First-principles data

When PtMgF₆ (R3̄, #148) is calculated with r2SCAN meta-GGA, the volume is 12.3 Å³ per atom.

When chalcopyrite CdGeAs2 (I-42d) is calculated with r2SCAN meta-GGA, the volumetric mass density is 5.50 g cm⁻³, the formation energy with respect to competing phases is -21 meV atom⁻¹ and the atomization energy per atom is 2.82 eV/atom. When it is measured, the density is 5.61 g/cm³ (298 K, pycnometry).

When LiOCN (lithium cyanate) (R3m, #160) is calculated with HSE06 hybrid DFT, the theoretical direct band gap is 6.49 eV.

We ran r2SCAN meta-GGA on zinc-blende cobalt(II) oxide and found that its volumetric mass density is 5.46 g cm⁻³, its formation energy with respect to competing phases is 75 meV atom⁻¹ and its atomization energy per atom is 4.90 eV/atom. In the lab, CoO (Fm-3m) shows a density of 6.46 g/cm³ and a cohesive energy of 911.8 kJ/mol (standard enthalpy of atomisation at 298 K).

When PbGeO3 (R-3) is calculated with HSE06 hybrid DFT, the net magnetization is 0.00 μ_B/atom.

When Cs3LaCu2Te4 (C2/m) (temperature: 300) is calculated with Boltzmann equation in PET-MAD, on a structure that the potential relaxed and DFT didn't, the average lattice thermal conductivity at 300 K from the Boltzmann transport equation with a machine-learned potential is 0.70 W/(m K), the lattice thermal conductivity along the most conductive direction at 300 K from the Boltzmann transport equation with a machine-learned potential is 1.16 W/(m K), the κ_L along the lowest-κ direction at 300 K (MLIP, BTE) is 0.38 W/(m K), the max-to-min anisotropy ratio of the phonon thermal conductivity at 300 K from BTE calculations with a machine-learned force field is 3.03, the mean phonon thermal conductivity κ_ph at 300 K for isotopically pure material (Boltzmann transport, machine-learned force field) is 0.70 W/(m K) and the avg. phonon linewidth/frequency (300 K, BTE, ML potential) is 2.8 %.

We ran r2SCAN meta-GGA on YGaO3 (P63/mmc) and found that its volumetric mass density is 5.55 g cm⁻³, its formation energy with respect to competing phases is 56 meV atom⁻¹ and its atomization energy per atom is 6.07 eV/atom.

We ran r2SCAN meta-GGA on tetragonal strontium zirconate (I4/mcm, #140) and found that its heat of formation is -3.58 eV/atom. In experiments on SrZrO3 (orthorhombic perovskite, Pnma), the formation enthalpy is -1768 kJ/mol (powder, 298.15 K, emf third-law analysis combined with binary oxide data).

We ran r²SCAN+rVV10 with independent particles and G0W0's gap, at 589 nm on Sn₂Cs₂O₃ (I4/mmm, #139) (gap: G0W0, wavelength: 589, thickness: 500) and found that its refractive index n at 589 nm (below the direct band gap) is 2.06 and its Δn at 589 nm (for hν < direct E_g) is 0.009.

When LiClO₂ (lithium chlorite) (P4₂/ncm, #138) is calculated with derived from perturbation theory for the dielectric response (r²SCAN), the birefringence in the layer plane is 0.000.

When Li₂O₂ (lithium peroxide) (P6̄m2, #187) is calculated with HSE06 hybrid DFT, the theoretical energy band gap is 4.18 eV. Measurements on Li2O2 (P63/mmc) find an optical gap of 3.0 eV (powder, 295 K, UV/Vis diffuse reflectance).

We ran r2SCAN meta-GGA on AgPdLiH₃ (P3m1, #156) and found that its volumetric mass density is 6.82 g cm⁻³, its formation energy with respect to competing phases is 164 meV atom⁻¹, its atomization energy per atom is 2.69 eV/atom and its density of states at the Fermi level is 0.10 per eV per atom.